First-principles data

cubic barium zirconate / PBEsol (remark: without LO-TO splitting) / top zone-centre optical mode: 500 cm⁻¹ [expt.: highest zone-centre phonon = 516 cm⁻¹ (cubic perovskite, single crystal, infrared reflectivity with Kramers-Kronig analysis)]
MoN (molybdenum mononitride) (space group P6_3/mmc, hexagonal) / PBE (remark: without LO-TO splitting) / top zone-centre optical mode: 589 cm⁻¹
wurtzite cadmium selenide / LDA (remark: without LO-TO splitting) / top zone-centre optical mode: 195 cm⁻¹
HfSi3Zr (space group Cc, monoclinic) / PET-OMat-S (machine-learned potential) (remark: without LO-TO splitting) / top zone-centre optical mode: 371 cm⁻¹
Lu3Ni4Sb4Y (space group P-43m, cubic), external pressure of 3 GPa / MACE-MPA-0 (machine-learned potential) (remark: without LO-TO splitting) / top zone-centre optical mode: 220 cm⁻¹
AlNb (space group Cmmm, orthorhombic) / PET-OMAD-S (machine-learned potential) (remark: without LO-TO splitting) / top zone-centre optical mode: 315 cm⁻¹
Sc4InGaN6 (space group C2/m) / PET-MAD-S 1.6 (machine-learned potential) (remark: without LO-TO splitting) / top zone-centre optical mode: 635 cm⁻¹
BeCdClN (space group P3m1, trigonal) / PET-OMAD-S (machine-learned potential) (remark: without LO-TO splitting) / top zone-centre optical mode: 1106 cm⁻¹
C2CrTi (space group R-3m, rhombohedral), under uniaxial strain of -3.6% in the [0001] direction, other dimensions fixed / PBEsol (remark: without LO-TO splitting) / top zone-centre optical mode: 761 cm⁻¹
ordered Sn0.5Si0.5O2 (space group P-3m1, trigonal) / SevenNet-0 (machine-learned potential) (remark: without LO-TO splitting) / top zone-centre optical mode: 1128 cm⁻¹
Cl7Co2K3 (space group I4/mmm, tetragonal) / PET-OMat-S (machine-learned potential) (remark: without LO-TO splitting) / top zone-centre optical mode: 241 cm⁻¹
rock-salt niobium carbide / PBEsol (remark: without LO-TO splitting) / top zone-centre optical mode: 543 cm⁻¹ [expt.: zone-centre TO phonon = 17 THz (zone-centre optical mode, TO and LO not distinguished)]
WMoSe2Te2 (space group P-6m2), +2.4% biaxial strain in the (0001) plane, other dimensions held / rev-vdW-DF2 (remark: without LO-TO splitting) / top zone-centre optical mode: 319 cm⁻¹
AlGaInN3 (space group P3m1, trigonal) / PBEsol (remark: without LO-TO splitting) / top zone-centre optical mode: 796 cm⁻¹
AlTaN2O (space group C2/m) / SevenNet-l3i5 (machine-learned potential) (remark: without LO-TO splitting) / top zone-centre optical mode: 795 cm⁻¹
pyrite-type ruthenium disulfide / PET-OMat-S (machine-learned potential) (remark: without LO-TO splitting) / top zone-centre optical mode: 416 cm⁻¹
TiPtSi (space group Pnma), +2% biaxial strain in the (010) plane, other dimensions held / PET-MAD-S 1.6 (machine-learned potential) (remark: without LO-TO splitting) / top zone-centre optical mode: 398 cm⁻¹
TaWNi6 (space group P-6m2) / EAM (force field) (remark: without LO-TO splitting) / top zone-centre optical mode: 297 cm⁻¹
Ge3Si (space group P3m1), -1% uniaxial strain along [0001] / PBEsol (remark: without LO-TO splitting) / top zone-centre optical mode: 396 cm⁻¹
ordered Hg0.5Zn0.5Te (space group R3m, rhombohedral) / r2SCAN (remark: without LO-TO splitting) / top zone-centre optical mode: 170 cm⁻¹
rock-salt aluminum nitride, (111)-plane biaxial strain: +1.6% / PET-MAD-S 1.6 (machine-learned potential) (remark: without LO-TO splitting) / top zone-centre optical mode: 408 cm⁻¹ [expt.: AlN (F-43m): highest zone-centre phonon = 646 cm⁻¹ (film, infrared spectroscopic ellipsometry)]
ordered RuGe0.75Si0.25 (space group R3, rhombohedral) / PBEsol (remark: without LO-TO splitting) / top zone-centre optical mode: 413 cm⁻¹
SrTe3Zr (space group P6_3/mmc, hexagonal) / PET-OMat-S (machine-learned potential) (remark: without LO-TO splitting) / top zone-centre optical mode: 223 cm⁻¹
hcp Ir (space group P63/mmc), at 10 GPa / MEAM (force field) (remark: without LO-TO splitting) / top zone-centre optical mode: 290 cm⁻¹
Ga2Al3P5 (space group C2), on the lattice of Ga2Al3As5 / PBEsol (remark: without LO-TO splitting) / top zone-centre optical mode: 377 cm⁻¹
galena (lead sulfide) / r2SCAN (remark: without LO-TO splitting) / top zone-centre optical mode: 65 cm⁻¹ [expt.: highest zone-centre phonon = 65.04 cm⁻¹ (300 K, zone-centre TO phonon)]
GaAl2PAs2 (space group P3m1), +2% biaxial strain in the (0001) plane, other dimensions held / PBEsol (remark: without LO-TO splitting) / top zone-centre optical mode: 384 cm⁻¹
tiemannite (mercury selenide) / r2SCAN (remark: without LO-TO splitting) / top zone-centre optical mode: 116 cm⁻¹ [expt.: highest zone-centre phonon = 133 cm⁻¹ (90 K, Raman scattering)]
ordered SnTe1.5S0.5 (space group R-3m, rhombohedral) / MACE-MPA-0 (machine-learned potential) (remark: without LO-TO splitting) / top zone-centre optical mode: 219 cm⁻¹
wurtzite zinc sulfide / PBEsol (remark: without LO-TO splitting) / top zone-centre optical mode: 337 cm⁻¹ [expt.: ZnS (F-43m): highest zone-centre phonon = 278 cm⁻¹ (at 16 K, by Raman scattering)]
ordered GaP0.75As0.25 (space group Amm2, orthorhombic), external pressure of 3 GPa / PBE (remark: without LO-TO splitting) / top zone-centre optical mode: 360 cm⁻¹
AgAu2In3 (space group P3m1, trigonal) / PET-OMat-S (machine-learned potential) (remark: doubtful: it relaxed to a cell whose proportions differ from the given one's by over 8%; without LO-TO splitting) / top zone-centre optical mode: 143 cm⁻¹